DFT results

Task: estimate the PBEsol result for Y4HfZrN6 (C2/m).
Answer: volume 13 Å³/atom

Q: What does sX-LDA give for L12 Rh3Sc?
A: The volume is 14 Å³/atom.
As measured, it has a volume of 14.83 Å³/atom (diffraction).